{"formula": "Cd3ZnS4", "sg": "P-43m, #215", "case": "at 3 GPa", "xc": "PET-OMat-S (machine-learned potential)", "average volume per atom [A^3/atom]": 23.4}
{"formula": "Au5Ag", "sg": "P2/m", "xc": "BEEF-vdW", "average volume per atom [A^3/atom]": 18.6}
{"formula": "CdZn3Se4", "sg": "R3m, #160", "xc": "DFT (PBEsol)", "average volume per atom [A^3/atom]": 23.7}
{"formula": "zinc-blende MgTe", "xc": "SevenNet-0 (machine-learned potential)", "average volume per atom [A^3/atom]": 34.5, "lab value": "MgTe (P63mc): volume = 33.00 Å³/atom (diffraction)"}
{"formula": "GeSi3", "sg": "R-3, #148", "case": "under biaxial strain of +1% in the (0001) plane", "xc": "Tersoff (force field)", "average volume per atom [A^3/atom]": 19.2}
{"formula": "CdHgBe2Te4", "sg": "P3m1, #156", "xc": "DFT (r2SCAN)", "average volume per atom [A^3/atom]": 28.7}
{"formula": "Ge3Pb3C2", "sg": "Cm, #8", "xc": "r²SCAN+SOC", "average volume per atom [A^3/atom]": 21.8}
{"formula": "CaMg3Rh4N4", "sg": "I-42m, #121", "xc": "PET-MAD-S 1.6 (machine-learned potential)", "average volume per atom [A^3/atom]": 13.8}